Computed values

At the PET-OMAD-S (machine-learned potential) level, In3AlAs2P2 [Pmm2, orthorhombic] shows a volume of 25.4 Å³ per atom.
At the CHGNet 0.3.0 (machine-learned potential) level, AgCu2 [I4/mmm] (remark: doubtful: it relaxed to a cell whose proportions differ from the given one's by over 8%) shows a volume of 13.9 Å³ per atom.
At the revTPSS level, InAl3Sb2P2 [P3m1, trigonal] (under uniaxial strain of +0.5% in the [1-100] direction) shows a volume of 26.2 Å³ per atom.
According to DFT-HSE06, BeHgGeTe4 [I-4, tetragonal] has a volume of 30.4 Å³ per atom.
According to DFT-PBEsol, MgZn4SeTe4 [Imm2] has a volume of 27.7 Å³ per atom.
In the lab, TiS2 (C2/m) shows a volume of 39.12 Å³/atom (diffraction). At the PET-OMAD-S (machine-learned potential) level, TiS2 [P2_1/c, monoclinic] shows a volume of 17.2 Å³ per atom.
According to PET-OMat-S (machine-learned potential), chalcopyrite CuBSe2 [I-42d] (-3% biaxial strain in the (100) plane) has a volume of 16.7 Å³ per atom.
According to PET-OMat-S (machine-learned potential), Ti3N2 [R-3c, rhombohedral] has a volume of 11.3 Å³ per atom.
According to PBEsol+D3, MgCd3SeTe2S [Pm, monoclinic] has a volume of 29.2 Å³ per atom.
In the lab, unstrained NbS (P-6m2) shows a volume of 15.55 Å³/atom (diffraction). According to DFT-PBEsol, NbS [P-6m2, hexagonal] (under biaxial strain of -1% in the (10-10) plane) has a volume of 15.0 Å³ per atom.
At the DFT-r2SCAN level, InAl7N5As3 [Pm, monoclinic] shows a volume of 14.9 Å³ per atom.
At the DFT-HSE06 level, La2RuPtSi6 [Amm2, orthorhombic] shows a volume of 18.0 Å³ per atom.